{"formula": "Ag2S (silver sulfide)", "sg": "No. 19", "case": "(001) face, 7.1 Å thick", "xc": "DFT-HSE06", "calculated smallest valence-to-conduction band gap at the same k-point [eV]": 1.374, "experiment": "bulk Ag2S (P21/c): band gap 1.1 eV (approximate value)"}
{"formula": "CdI2 (cadmium iodide)", "sg": "No. 166", "case": "2D sheet, 4L", "xc": "HISS", "calculated smallest valence-to-conduction band gap at the same k-point [eV]": 3.876, "directionally averaged hole effective mass (harmonic mean) [m_0]": 0.838, "experiment": "CdI2 (P63mc): smallest direct gap 3.8 eV (at an unstated temperature, by optical reflectivity, on a single crystal)"}
{"formula": "CdSnZnO3 (cadmium tin zinc oxide)", "sg": "No. 11", "xc": "DFT (LDA)", "calculated smallest valence-to-conduction band gap at the same k-point [eV]": 1.368}
{"formula": "Na2AgCl3 (sodium silver chloride)", "sg": "No. 71", "xc": "HSEsol", "calculated smallest valence-to-conduction band gap at the same k-point [eV]": 4.356}
{"formula": "SnPtO4 (tin platinum oxide)", "sg": "No. 12", "xc": "HSE06+D3", "calculated smallest valence-to-conduction band gap at the same k-point [eV]": 3.882}
{"formula": "ordered In0.25Al0.75As0.75Sb0.25(010)", "sg": "No. 8", "case": "6.3 Å thick", "xc": "DFT-HSE06", "calculated smallest valence-to-conduction band gap at the same k-point [eV]": 0.947}
{"formula": "K2CdGeSe4(001)", "sg": "No. 121", "case": "6.8 Å thick", "xc": "DFT-r2SCAN", "calculated smallest valence-to-conduction band gap at the same k-point [eV]": 0.470}
{"formula": "Cs2PoAt6", "sg": "Fm-3m", "case": "(111) surface, 20.7 Å film", "xc": "r²SCAN+D3(BJ)", "calculated smallest valence-to-conduction band gap at the same k-point [eV]": 1.360}
{"formula": "LaVO4 (lanthanum vanadium oxide)", "sg": "No. 88", "case": "(001) face, 8.9 Å thick", "xc": "DFT-HSE06", "calculated smallest valence-to-conduction band gap at the same k-point [eV]": 4.567}
{"formula": "SrCaNI", "sg": "R-3m", "case": "(11-20) surface, 3.9 Å film", "xc": "DFT-HSE06", "calculated smallest valence-to-conduction band gap at the same k-point [eV]": 1.997}
{"formula": "Pb3SnSe2Te2(010)", "sg": "No. 8", "case": "4.4 Å thick", "xc": "DFT-r2SCAN", "calculated smallest valence-to-conduction band gap at the same k-point [eV]": 1.573}
{"formula": "CaBi2F8 (calcium bismuth fluoride)", "case": "(100) slab, thickness ≈ 8 Å, indices referred to the ordered cell, H substituted for the outermost F", "xc": "HISS", "calculated smallest valence-to-conduction band gap at the same k-point [eV]": 4.684}